| Crystal | Space group | Case | Functional | Result | experiment |
|---|---|---|---|---|---|
| monoclinic Ga2S3 | Cc | - | PBEsol | lattice constant a 11.10 Å; lattice constant b 6.380 Å; lattice constant c 6.997 Å; density 3.686 g/cm³; mean distance to the nearest neighbour 2.246 Å; β of the conventional cell 121.0 ° | a = 11.127, b = 6.412, c = 7.038 Å (monoclinic alpha'-Ga2S3, 300 K, powder XRD, on the paper's own axes), density = 3.7 g/cm³ |
| GST124 | - | two-dimensional structure | PBEsol | lattice constant a 4.191 Å; mean distance to the nearest neighbour 2.951 Å; height between the outermost atoms 10.93 Å | - |
| TiP | P63/mmc | - | PBEsol | lattice constant a 3.457 Å; lattice constant c 11.62 Å; density 4.354 g/cm³; mean distance to the nearest neighbour 2.440 Å | a = 3.487 Å (room-temperature form, similar to NiAs), density = 4.27 g/cm³ (X-ray) |
| ordered PtGe0.25Si0.75 | #6 | - | PBEsol | lattice constant a 5.630 Å; lattice constant b 3.629 Å; lattice constant c 5.958 Å; density 12.78 g/cm³; mean distance to the nearest neighbour 2.430 Å; β of the conventional cell 90.19 ° | - |
| PbCdSn2S4 | #12 | -2.25% biaxial strain in the (100) plane | PBEsol | lattice constant a 13.59 Å; lattice constant b 3.959 Å; lattice constant c 6.915 Å; density 6.205 g/cm³; mean distance to the nearest neighbour 2.771 Å; shortest distance from Cd to its first shell of neighbours 2.726 Å | - |
| ScCuS2 | P3m1 | - | PBEsol | lattice constant a 3.702 Å; lattice constant c 5.917 Å; density 4.081 g/cm³; mean distance to the nearest neighbour 2.324 Å; shortest distance from S to its first shell of neighbours 2.246 Å; longest distance from S to its first shell of neighbours 2.527 Å | a = 3.733, c = 6.098 Å (diffraction) |
| Pb2ZrSnO6 | #8 | +1.2% biaxial strain in the (001) plane | PBEsol | lattice constant a 8.375 Å; lattice constant b 8.302 Å; lattice constant c 4.119 Å; density 8.354 g/cm³; mean distance to the nearest neighbour 2.111 Å; shortest distance from O to its first shell of neighbours 2.008 Å | - |
| Hg5Se4Te | I-4m2 | -1% uniaxial strain along [001] | PBEsol | lattice constant a 4.432 Å; lattice constant c 30.44 Å; density 8.035 g/cm³; mean distance to the nearest neighbour 2.676 Å; shortest distance from Te to its first shell of neighbours 2.787 Å; longest distance from Te to its first shell of neighbours 2.787 Å | - |
| Y5Mn2Fe8 | #88 | - | PBE | lattice constant a 11.47 Å; lattice constant c 7.252 Å | - |
| GaAl3As3Sb | #160 | - | PBEsol | lattice constant a 8.208 Å; lattice constant c 10.04 Å; density 4.228 g/cm³; mean distance to the nearest neighbour 2.496 Å | - |
| HfZr5N6 | #187 | - | r2SCAN | lattice constant a 3.177 Å; lattice constant c 16.44 Å; density 8.303 g/cm³; mean distance to the nearest neighbour 2.285 Å; shortest distance from Hf to its first shell of neighbours 2.268 Å; longest distance from Hf to its first shell of neighbours 2.268 Å | - |
| Ti3MoAl8 | #44 | +3% biaxial strain in the (001) plane | PBEsol | lattice constant a 4.018 Å; lattice constant b 4.041 Å; lattice constant c 23.49 Å; density 3.965 g/cm³; mean distance to the nearest neighbour 2.707 Å; shortest distance from Ti to its first shell of neighbours 2.733 Å | - |